Computed values

Calculations on alpha-Si3N4 [P31c] (+1.8% shear strain between [0001] and [11-20]) with GFN1-xTB (tight binding) (remark: doubtful) yield a hole mass (harmonic mean over directions) of 2.480 m_e.
With r²SCAN, we obtain for Ga2Al2B3N7 [Imm2] a hole mass (harmonic mean over directions) of 0.829 m_e.
Calculations on BaMgSn2O6 [R3] with GGA-PBEsol (remark: doubtful: two programs disagree under PBEsol) yield a hole mass (harmonic mean over directions) of 1.986 m_e.
With DFT-LDA, we obtain for LaBiCu2O4 [P-3m1] a hole mass (harmonic mean over directions) of 2.158 m_e.
With DFT-LDA, we obtain for Mg2AgBr5 [Cmcm] (remark: doubtful) a hole mass (harmonic mean over directions) of 1.611 m_e.
With GGA-PBEsol, we obtain for ordered K0.5Li0.5NbO3 [Amm2] a hole mass (harmonic mean over directions) of 1.571 m_e.
Calculations on C10H6O2 [P-1] with r²SCAN+D3(BJ)+SOC (remark: doubtful) yield a hole mass (harmonic mean over directions) of 1.847 m_e.
With rev-vdW-DF2, we obtain for HfO3 [Cmcm] (+0.5% biaxial strain in the (010) plane) (remark: doubtful) a hole mass (harmonic mean over directions) of 3.280 m_e.
With BLYP, we obtain for Tl2ZnF4 [I4/mmm] a hole mass (harmonic mean over directions) of 1.753 m_e.
Calculations on SiBr4 (tetrabromosilane) [C2/c] (at 8 GPa) with r²SCAN+D3(BJ) yield a hole mass (harmonic mean over directions) of 1.197 m_e.
Calculations on C7H6N2 [P21] (at 1 GPa) with rVV10 (remark: doubtful) yield a hole mass (harmonic mean over directions) of 5.152 m_e.
With mBEEF, we obtain for MgBe3Se4 [P-43m] a hole mass (harmonic mean over directions) of 0.480 m_e.
Calculations on Xe (xenon) [Fm-3m] with TASK yield a hole mass (harmonic mean over directions) of 2.590 m_e.
With r²SCAN, we obtain for Sr2BiNbO6 [C2/m] a hole mass (harmonic mean over directions) of 0.457 m_e.
With DFT-LDA, we obtain for C26H10F4S4 [P21/c] (at 1 GPa) (remark: doubtful) a hole mass (harmonic mean over directions) of 4.394 m_e.
With GGA-PBEsol, we obtain for Pb2OSe [P4/nmm] a hole mass (harmonic mean over directions) of 0.694 m_e.
Calculations on B8AsP3Sb4 [C2] with SOGGA11 yield a hole mass (harmonic mean over directions) of 0.275 m_e.
Measurements on unstrained K2MnS2 (orthorhombic K2MnS2 type, Ibam) find an ordered moment of 2.279 μB (single crystal, for Mn, 4 K, single-crystal neutron diffraction). Calculations on K2MnS2 [Ibam] (-1.5% uniaxial strain along [100]) with r²SCAN yield a hole mass (harmonic mean over directions) of 1.153 m_e, a largest spin moment on one atom of 4.341 μB, an energy relative to the unstrained cell of 0.520 meV/atom and a uniaxial stress, positive in tension of -0.375 GPa.
Calculations on BeMg3S2Se2 [R3m] with OFR2 yield a hole mass (harmonic mean over directions) of 0.641 m_e.
With r²SCAN+D3(BJ), we obtain for LiAsO2 (lithium metaarsenite) [P4/nmm] (remark: doubtful) a hole mass (harmonic mean over directions) of 0.423 m_e.
With GGA-PBEsol, we obtain for Gd2S3-type yttrium(III) oxide (-0.8% biaxial strain in the (001) plane) (remark: doubtful) a hole mass (harmonic mean over directions) of 1.283 m_e.
Calculations on ordered In0.75Al0.25As0.5Sb0.5 [Pmm2] with r²SCAN (remark: doubtful: the gap is so narrow that the bands may be inverted) yield a hole mass (harmonic mean over directions) of 0.058 m_e.
Calculations on Pb4GeS2Se3 [R-3m] with r²SCAN+rVV10 (remark: doubtful) yield a hole mass (harmonic mean over directions) of 0.113 m_e.
Calculations on C14H4I6N4 [P-1] with optPBE-vdW (remark: doubtful) yield a hole mass (harmonic mean over directions) of 2.901 m_e.